Q: What does rev-vdW-DF2 give for GeI3 (R-3) (at 4 GPa)?
A: The V/N is 33.6 Å^3/atom.

Task: estimate the PBEsol result for CaAl2Bi2 (R-3m).
Answer: V/N 29.9 Å^3/atom

Q: What does PBEsol give for Ge7S5Se2 (C2/m)?
A: The V/N is 19.7 Å^3/atom.

Task: estimate the r²SCAN result for FeMnNi3 (Cmcm) (at 2.5 GPa).
Answer: V/N 11.4 Å^3/atom

Task: estimate the r²SCAN result for In2GaP2As (Immm) (at 10 GPa).
Answer: V/N 18.3 Å^3/atom

Q: What does WC give for Pt2In (P6_3/mmc) (under biaxial strain of -1% in the (0001) plane)?
A: The V/N is 16.7 Å^3/atom.

Task: estimate the PET-OMat-S (machine-learned potential) result for cubic ZrC.
Answer: V/N 13.1 Å^3/atom
Experiment gives ZrC (Fm-3m) a volume of 12.98 Å³/atom (298 K, diffraction).

Task: estimate the LDA result for BS (P-3m1).
Answer: V/N 13.6 Å^3/atom

Q: What does HSE06 give for FrCsPtH2 (P4/nmm)?
A: The V/N is 27.8 Å^3/atom.

Q: What does r²SCAN give for ilmenite-type ZnGeO3 (R-3) (under biaxial strain of -1.5% in the (11-20) plane)?
A: The V/N is 9.7 Å^3/atom.

Task: estimate the SevenNet-l3i5 (machine-learned potential) result for Co7Ni2Cu (P3m1) (at 8 GPa).
Answer: V/N 10.4 Å^3/atom

Q: What does r2SCAN+rVV10 give for PdCrTe4 (P2/m)?
A: The V/N is 25.6 Å^3/atom.

Task: estimate the r²SCAN result for Ti2MnPt2CuSn2 (P-4m2) (remark: doubtful).
Answer: V/N 16.2 Å^3/atom

Task: estimate the r2SCAN+D3(BJ) result for C8H8N2O2 (C2/c) (at 3 GPa).
Answer: V/N 7.8 Å^3/atom
As measured, C8H8N2O2 (C2/c) at ambient pressure has a volume of 9.38 Å³/atom (133 K, diffraction).

Task: estimate the SevenNet-0 (machine-learned potential) result for Ga5Al3N4Sb4 (R3m).
Answer: V/N 18.2 Å^3/atom

Q: What does r²SCAN give for Cs2NaSbClF5 (I4mm)?
A: The V/N is 20.9 Å^3/atom.

Q: What does PET-OMat-S (machine-learned potential) give for Ba2InSbP (P2_1/m) (at 1 GPa)?
A: The V/N is 35.4 Å^3/atom.

Task: estimate the r²SCAN result for orthorhombic Bi2Se3 (Pnma) (-1.5% uniaxial strain along [010]).
Answer: V/N 29.6 Å^3/atom
In the lab, unstrained Bi2Se3 (Pnma) shows a volume of 28.11 Å³/atom (diffraction).

Q: What does HSE06 give for CdAl2O4 (Imma) (under biaxial strain of +3% in the (001) plane)?
A: The V/N is 10.9 Å^3/atom.

Q: What does HSE06 give for Ca4Ni4Ga (C2/m)?
A: The V/N is 20.5 Å^3/atom.

Q: What does r²SCAN give for Mg2ZnTe3 (Immm)?
A: The V/N is 25.5 Å^3/atom.

Task: estimate the MACE-MPA-0 (machine-learned potential) result for MoMnCoZn (F-43m).
Answer: V/N 12.8 Å^3/atom

Task: estimate the r²SCAN result for Al2GaP2As (I4mm).
Answer: V/N 17.0 Å^3/atom

Q: What does SevenNet-0+D3(BJ) (machine-learned potential) give for RbPbCl3 (R-3) (under biaxial strain of +0.8% in the (11-20) plane)?
A: The V/N is 34.8 Å^3/atom.